{"compound": "ordered Ge1.5Si1.5N4", "space_group": "Cc", "method": "SevenNet-0 (machine-learned potential)", "V/N [Å³/atom]": 11.7}
{"compound": "ordered Sc0.5In0.5N", "space_group": "P4/mmm", "system": "+1% uniaxial strain parallel to [001]", "method": "PBE", "V/N [Å³/atom]": 12.5}
{"compound": "LaBiCuS4", "space_group": "I4mm", "system": "at a pressure of 15 GPa", "method": "PBE", "V/N [Å³/atom]": 18.8}
{"compound": "Nb3CrCo2B", "space_group": "Fd-3m", "method": "PBE", "V/N [Å³/atom]": 13.7}
{"compound": "HfTiNbN3", "space_group": "P3m1", "system": "biaxially strained by -0.8% in the (0001) plane", "method": "optB88-vdW", "V/N [Å³/atom]": 10.6}
{"compound": "ordered Sn0.5Ge2.5N4", "space_group": "R-3m", "system": "+2% uniaxial strain parallel to [1-100]", "method": "PBE", "V/N [Å³/atom]": 11.0}
{"compound": "ordered Ge0.5Sn0.5F2", "space_group": "P4/nmm", "method": "LDA", "V/N [Å³/atom]": 14.0}
{"compound": "NbMoO5", "space_group": "Amm2", "method": "PBEsol", "V/N [Å³/atom]": 13.4}
{"compound": "CaMnZn", "space_group": "P4/nmm", "method": "PET-OMat-S (machine-learned potential)", "V/N [Å³/atom]": 21.5}
{"compound": "ordered W0.5Mo0.5S0.75Se1.25", "space_group": "P3m1", "system": "biaxially strained by -2% in the (0001) plane", "method": "MACE-MPA-0+D3(BJ) (machine-learned potential)", "V/N [Å³/atom]": 19.0}
{"compound": "ordered Sn0.5Ge0.5STe", "space_group": "Pm", "system": "at a pressure of 3 GPa", "method": "r2SCAN+D3(BJ)", "remark": "doubtful: it relaxed to a cell whose proportions differ from the given one's by over 8%", "V/N [Å³/atom]": 23.5}
{"compound": "SiO2", "space_group": "C2/c", "system": "-0.8% uniaxial strain parallel to [001]", "method": "PBEsol", "V/N [Å³/atom]": 14.9, "lab value": "unstrained SiO2 (C2/c): volume 17.22 Å³/atom (diffraction)"}
{"compound": "TiRuO3", "space_group": "R3c", "system": "+1% uniaxial strain parallel to [0001]", "method": "MACE-MPA-0 (machine-learned potential)", "V/N [Å³/atom]": 10.4}
{"compound": "ScCu3Ga2O6", "space_group": "C2/m", "method": "SevenNet-0+D3(BJ) (machine-learned potential)", "V/N [Å³/atom]": 11.7}
{"compound": "Sn3S2Se4", "space_group": "R3", "system": "at a pressure of 0.5 GPa", "method": "PET-MAD-S 1.6+D3(BJ) (machine-learned potential)", "V/N [Å³/atom]": 24.6}
{"compound": "ordered Hf0.75Zr0.25Se2", "space_group": "C2/m", "method": "PET-OMat-S+D3(BJ) (machine-learned potential)", "V/N [Å³/atom]": 24.3}
{"compound": "SiGeAs2O", "space_group": "P21", "method": "SevenNet-l3i5 (machine-learned potential)", "remark": "doubtful: it relaxed to a cell whose proportions differ from the given one's by over 8%", "V/N [Å³/atom]": 21.1}
{"compound": "LuMn4Al8", "space_group": "I4/mmm", "system": "at a pressure of 4 GPa", "method": "MACE-MPA-0 (machine-learned potential)", "V/N [Å³/atom]": 14.3}
{"compound": "ordered Ba0.5Ca0.5TiO3", "space_group": "P4/mmm", "system": "biaxially strained by +1.5% in the (001) plane", "method": "PET-MAD-S 1.6 (machine-learned potential)", "V/N [Å³/atom]": 12.3}
{"compound": "KNa2Cl3", "space_group": "Immm", "system": "+1% uniaxial strain along [100]", "method": "PET-OMAD-S (machine-learned potential)", "V/N [Å³/atom]": 25.1}
{"compound": "In2GaP2As", "space_group": "Imm2", "system": "biaxially strained by -0.75% in the (001) plane", "method": "PBE", "V/N [Å³/atom]": 25.3}
{"compound": "LiCuInS3", "space_group": "Imm2", "system": "at a pressure of 3 GPa", "method": "PBE", "V/N [Å³/atom]": 18.3}
{"compound": "ordered MgS0.6Se0.4", "space_group": "R3m", "method": "PBEsol", "V/N [Å³/atom]": 23.9}
{"compound": "NiFe", "space_group": "C2/c", "method": "MEAM (force field)", "V/N [Å³/atom]": 11.5, "lab value": "NiFe (P4/mmm): volume 11.49 Å³/atom (diffraction)"}
{"compound": "ZnSnO3", "space_group": "P2/c", "method": "r2SCAN", "V/N [Å³/atom]": 11.1}
{"compound": "ordered Hf0.5Ti0.5O2", "space_group": "P21/m", "method": "PBE", "V/N [Å³/atom]": 11.0}
{"compound": "Ga3AlN4", "space_group": "P3m1", "system": "+2% biaxial strain in the (0001) plane", "method": "r2SCAN", "V/N [Å³/atom]": 11.5}
{"compound": "TiPtZn2", "space_group": "Fm-3m", "method": "PBEsol", "V/N [Å³/atom]": 14.0}
{"compound": "NaYSe2", "space_group": "R-3m", "method": "PBE", "V/N [Å³/atom]": 26.0}
{"compound": "Ti4IrCu3", "space_group": "P4/mmm", "method": "RPBE", "V/N [Å³/atom]": 15.1}
{"compound": "AuSn3", "space_group": "P4/mmm", "method": "PET-OMat-S (machine-learned potential)", "V/N [Å³/atom]": 26.9}
{"compound": "Sr5Mn14B6C4", "space_group": "Fmmm", "method": "PBE", "V/N [Å³/atom]": 12.4}